Calculated properties

planar-constrained hexagonal h-ZnO with 25% of the cations replaced by Li and 25% by Sc, stress-free, one quasi-random Zn24Li12Sc12O48 cell | DFT-r2SCAN (remark: not checked against measurements) | lattice constant a 3.496 Å | lattice constant c 4.366 Å
rs-Zn₀.₆₇Mg₀.₃₃O with 2.08% Ge and 2.08% charge-compensating vacancies on the cation sites, stress-free, one quasi-random Zn30Mg16GeO48 cell | r²SCAN+rVV10 (remark: not checked against measurements) | lattice constant a 4.232 Å
L12 Ir₃V | DFT-PBEsol | lattice constant a 3.7941 Å [measured: a = 3.81 Å (diffraction)]
wurtzite AlN co-doped with Mg (25% of cation sites) and Sn (25% of cation sites), stress-free, one quasi-random Al24Mg12Sn12N48 cell | DFT-HSE06 (remark: not checked against measurements) | lattice constant a 3.263 Å | lattice constant c 5.206 Å
layered hexagonal AlN doped with 16.7 cat% B, held flat, clamped to the wurtzite phase's (0001) plane at -1% biaxial strain, one quasi-random Al40B8N48 cell | DFT (LDA) (remark: not checked against measurements) | lattice constant a 2.972 Å | lattice constant c 4.816 Å
Ta5Ge3B in P63/mcm | DFT-r2SCAN | lattice constant a 7.687 Å | lattice constant c 5.325 Å
layered hexagonal GaN doped with 50 cat% Sc, held flat, clamped to the wurtzite phase's (0001) plane at -2% biaxial strain, one quasi-random Ga24Sc24N48 cell | DFT-PBEsol (remark: not checked against measurements) | lattice constant a 3.313 Å | lattice constant c 4.802 Å
polar orthorhombic (Pca21) Hf₀.₅Zr₀.₅O₂ with Er on 6.25% of the cation sites and compensating vacancies on 1.56% of the O sites, (001) film at -2% biaxial strain, one quasi-random Hf15Zr15Er2O63 cell | DFT-r2SCAN (remark: not checked against measurements) | lattice constant a 5.171 Å | lattice constant b 4.964 Å | lattice constant c 5.172 Å
wurtzite AlN:O with 6.25% anion-site substitution and 2.08% of cation sites vacant for charge compensation, (0001) film at -1% biaxial strain, Al47N45O3 cell | r²SCAN+rVV10 (remark: not checked against measurements) | lattice constant a 3.073 Å | lattice constant c 4.990 Å
intermetallic Li₃Pb in #225 | RPBE | lattice constant a 6.802 Å [measured: a = 6.687 Å (295 K, X-ray diffraction)]
layered hexagonal (held flat) GaN with La on 33.3% of the cation sites, clamped to the wurtzite phase's (0001) plane at +1% biaxial strain, one quasi-random Ga32La16N48 cell | DFT (LDA) (remark: not checked against measurements) | lattice constant a 3.428 Å | lattice constant c 5.754 Å
layered hexagonal Al₀.₇₅Sc₀.₂₅N doped with 16.7 cat% Ga, held flat, clamped to the wurtzite phase's (0001) plane at +2% biaxial strain, one quasi-random Al28Sc12Ga8N48 cell | r²SCAN+rVV10 (remark: not checked against measurements) | lattice constant a 3.292 Å | lattice constant c 4.458 Å
TiO₂:Si (rutile, 1 Si_Ti in 8 f.u.), (110) film at +2% biaxial strain, space group P1, the ideal rutile cell's axes a ≤ b | DFT-PBEsol (remark: not checked against measurements; for one orientation of the dopants) | lattice constant a 4.567 Å | lattice constant b 4.569 Å | lattice constant c 2.972 Å | volume per formula unit 30.99 Å³ | largest deviation of a cell angle from 90° 1.5 degrees
zinc blende GaN with Zn on 8.33% of the cation sites and Si on 8.33% of the cation sites, stress-free, one quasi-random Ga40Zn4Si4N48 cell | DFT (LDA) (remark: not checked against measurements) | lattice constant a 4.435 Å
Nd-doped rocksalt AlN with 8.33% of the cation sites substituted, stress-free, one quasi-random Al44Nd4N48 cell | DFT-r2SCAN (remark: not checked against measurements) | lattice constant a 4.201 Å
wurtzite AlN with Ca on 12.5% of the cation sites and compensating vacancies on 4.17% of the N sites, stress-free, one quasi-random Al42Ca6N46 cell | DFT-r2SCAN (remark: not checked against measurements) | lattice constant a 3.182 Å | lattice constant c 5.018 Å